Simulation summary

## InBP2 in R3m, Zn substituting for In, 25% Zn
r2SCAN meta-GGA results
density of states within about 0.4 eV of the Fermi energy: 0.131 states/eV per atom

## SnZrS4 in P2/m, 2D sheet, 1 monolayer
HSEsol results
ionization energy: 7.19 eV

## TiC, film with its surfaces parallel to the (001) planes, thickness ≈ 9 Å, Mo substituted for the outermost Ti
DFT (PBE) results
workfunction: 3.87 eV

## ZrHfLa2O7 in Imma
MACE-MPA-0 (machine-learned potential) results
Hill-averaged shear modulus G_H: 84.52 GPa
Young's modulus E in the Hill approximation: 217.0 GPa
highest Γ-point phonon frequency of the simulation cell: 717.5 cm^-1
alloy formation enthalpy from the Fd-3m parent compounds La2Zr2O7 and La2Hf2O7: -0.824 meV atom⁻¹
Poisson's ratio ν_H in the Hill approximation: 0.284
polycrystalline P-wave velocity: 6.387 km s⁻¹

## Sn3Si5Ge4 in P31m
GFN1-xTB (tight binding) results
Hill-averaged shear modulus G_H: 27.09 GPa
Young's modulus E in the Hill approximation: 71.62 GPa
highest Γ-point phonon frequency of the simulation cell: 370.4 cm^-1
alloy formation enthalpy from the P3m1 parent compounds SnGe3 and SnSi3: -52.67 meV atom⁻¹
Poisson's ratio ν_H in the Hill approximation: 0.322
H_V (empirical estimate): 4.091 GPa

## Y2MgGe2 in P4/mbm, neutral Vac_Y defect, 30 atoms per supercell
DFT (PBEsol) results
density of states within about 0.4 eV of the Fermi energy: 0.425 states/eV per atom

## zinc-blende InAs in F-43m
PBE+D3(BJ) results
remark: doubtful
highest Γ-point phonon frequency of the simulation cell: 213.0 cm^-1

## Zr2PdZn in P4/mmm, (110) surface, 9.5 Å film
DFT (PBE) results
workfunction: 4.23 eV

## NbAsI in Cm
DFT-LDA results
remark: doubtful: it includes the strain energy of another functional's geometry
formation energy from the elements: -0.36 eV per atom

## TiNiNa2O4 in P2/m, neutral Ni_Na defect (site 2 of 2), pure-element reservoirs, 32-atom supercell
vdW-DF-C09 results
remark: doubtful: it includes the strain energy of another functional's geometry
E_form: 4.22 eV

## half-Heusler ZnLiP(110) surface, t_film = 6.1 Å
DFT (PBE) results
electron affinity: 3.47 eV

## PtZrSi2 in Pmn2_1, Cu_Pt defect, 1 of 8 replaced
DFT (PBEsol) results
substitution energy E_sub: 1.49 eV

## PbSnSeTe(100) surface in P4/nmm, t_film = 8.8 Å
HSE06 hybrid DFT results
ionization energy: 4.70 eV

## NiLaSi(110) surface in I4_1md, t_film = 7.3 Å
DFT-LDA results
surface formation energy: 1.38 J/m2

## Ni3CoSi4 in Pm, neutral Si_Ni defect (site 3 of 3), pure-element reservoirs, 32-atom supercell
r2SCAN meta-GGA results
remark: doubtful: it includes the strain energy of another functional's geometry
E_form: 2.64 eV

## WSTe in R3m, 2D sheet, 1 monolayer
PBE+D3(BJ) results
remark: doubtful
electron affinity: 3.01 eV

## MoSeTe in P-6m2, As_Se defect, 1 of 8 replaced
SevenNet-0+D3(BJ) (machine-learned potential) results
substitution energy E_sub: 0.81 eV

## PtAs(11-20) surface in P6_3/mmc, t_film = 3.9 Å
DFT (PBEsol) results
remark: doubtful
density of states within about 0.4 eV of the Fermi energy: 0.362 states/eV per atom

## delafossite LaCuO2 in R-3m, neutral Cu interstitial, under -1.5% of biaxial strain in the (0001) plane (on the ordered crystal's own axes), 28-atom cell
DFT (PBE) results
calculated maximum bandgap in the neighbourhood of the Fermi energy: 1.371 eV
calculated HOMO-LUMO energy gap ΔE_HL: 0.080 eV

## As, Se_As defect in a sheet, +2% in-plane biaxial strain, 1 in 32 substituted
DFT-LDA results
a-axis lattice constant: 3.792 angstrom
cell length b: 4.348 angstrom
thickness excluding van der Waals radii: 2.559 angstrom
average nearest-neighbor distance at the 3-coordinate dopant site: 2.558 angstrom
change in the in-plane area per atom: 0.000 %

## CdHgAsI in R3m, neutral Hg vacancy, 28-atom cell
WC results
remark: doubtful: the moment doesn't fit the electron count, so bands are partly filled on this k-mesh
total spin magnetic moment of the cell: 1 μB
largest on-site spin moment: 0.316 μB

## ordered InP0.2As0.8(100) surface in I-4, t_film = 4.8 Å
r²SCAN+rVV10 results
remark: doubtful: it includes the strain energy of another functional's geometry
surface formation energy: 1.06 J/m2

## SnSiS2Se2 in Pm, 2D sheet, 2 monolayers
optB88-vdW results
remark: doubtful: the gap is so narrow that the bands may be crossed or inverted
calculated bandgap energy: 0.11 eV

## Bi6HfSr in P4/mmm
DFT (PBEsol) results
atomic volume: 29.2 Å³/atom

## Cu3In2AlO6 in C2/m, (100) surface, 14.1 Å film
revPBE+D3(BJ) results
electron affinity: 5.41 eV

## MoSe2, substitutional vanadium on the Mo site in a sheet, x_V = 25%
r2SCAN meta-GGA results
total spin magnetic moment of the cell: 1 μB
largest on-site spin moment: 0.751 μB

## rock-salt ZnO(110) surface in Fm-3m, t_film = 7.7 Å
DFT (PBE) results
mean NN distance: 2.084 angstrom
film thickness measured between the outermost atomic centers: 6.000 angstrom
minimum nearest-neighbour distance: 2.061 angstrom

## AuCu2Sn3 in P-1, neutral N interstitial, 24-atom cell, from the pure elements
DFT (PBEsol) results
E_form: 2.26 eV

## Nb2TaCN2 in P-6m2, neutral Vac_Nb defect, 24-atom supercell, +1.5% in-plane biaxial strain, (0001)-oriented in the ordered crystal's frame
DFT (PBEsol) results
avg. 1NN radial relaxation around the defect (+ outward, − inward): 0.126 angstrom
largest displacement of a host atom: 0.149 angstrom

## HgCu2SiSe4 in I-4, Ga_Si defect, 1 of 4 replaced
DFT-LDA results
substitution energy E_sub: -0.41 eV

## HfSiO4 in Cmmm
DFT (PBEsol) results
remark: doubtful: it includes the strain energy of another functional's geometry
formation energy from the elements: -3.04 eV per atom
measured: HfSiO4 (I41/amd): formation enthalpy = -2050 kJ/mol (powder, 298 K, drop solution calorimetry)

## TiSnS4, sheet
r2SCAN meta-GGA results
electron affinity: 6.33 eV